Simulation summary

[HSE06+D3] I2Br (space group C2), +2% uniaxial deformation along [010] (remark: doubtful: it relaxed to a cell whose proportions differ from the given one's by over 8%): computed lowest direct band-gap energy E_dir = 2.578 eV, ΔE vs. the undeformed cell = 0.077 meV/atom, uniaxial normal stress (compression negative) = 0.050 GPa
[WC] Li5AgH4At2 (space group C222): computed lowest direct band-gap energy E_dir = 1.543 eV
[r²SCAN] IrNaCs2Cl6 (space group Fm-3m), -0.8% uniaxial deformation along [110]: computed lowest direct band-gap energy E_dir = 1.930 eV
[PBEsol] Zn2HgBeS4 (space group R3m), -0.75% uniaxial deformation along [1-100]: computed lowest direct band-gap energy E_dir = 0.973 eV
[HSE06] MgCdHg2S4 (space group I-42m): computed lowest direct band-gap energy E_dir = 1.721 eV
[HSE06] B20 ruthenium monosilicide, (001)-plane biaxial strain: +1.5%: computed lowest direct band-gap energy E_dir = 0.880 eV, ΔE vs. the undeformed cell = 6.095 meV/atom, direction-averaged in-plane stress σip (positive for tension) = 5.120 GPa [lab value: unstrained RuSi (P213): band gap 0.26 eV (electrical transport)]
[HSE06] LiSc2TaO6 (space group R3): computed lowest direct band-gap energy E_dir = 6.085 eV
[LDA] Ga2In2P3As (space group P-4m2): computed lowest direct band-gap energy E_dir = 0.654 eV
[LDA] ordered MgSe0.5Te0.5 (space group P3m1), -1.5% equibiaxial strain in (0001), other strain components zero: computed lowest direct band-gap energy E_dir = 1.734 eV
[BEEF-vdW] Zn2HgSeTe2 (space group Imm2) (remark: doubtful: the gap is so narrow that the bands may be crossed or inverted): computed lowest direct band-gap energy E_dir = 0.062 eV
[DD-RSH-CAM] Al3InP2As2 (space group P-4m2), uniaxial [110] strain of +2%, laterally clamped: computed lowest direct band-gap energy E_dir = 2.017 eV
[PBEsol] Zn3S2Se (space group R3m), (0001)-plane biaxial strain: +3%: computed lowest direct band-gap energy E_dir = 1.520 eV